Simulation summary

[r2SCAN+rVV10] KNbSe2 (potassium niobium selenide) (space group P63mc, No. 186): average volume per atom = 23 Å^3/atom; vs observed: KNbSe2 (P63/mmc): volume = 22.34 Å³/atom (diffraction)
[DFT-r2SCAN] hexalithium uranate (space group R-3m, No. 166): formation energy from the elements = -2.6 eV per atom
[r2SCAN with independent particles and HSE06's gap, at 589 nm] SrHgTi2O6 (strontium mercury titanium oxide) (space group R3, No. 146): birefringence Δn at 589 nm for a photon energy below the direct gap = 0.110, refractive index n at 589 nm (below the direct band gap) = 2.51
[HSE06+D3] iodine monochloride (space group P21/c, No. 14): theoretical band gap = 2.8 eV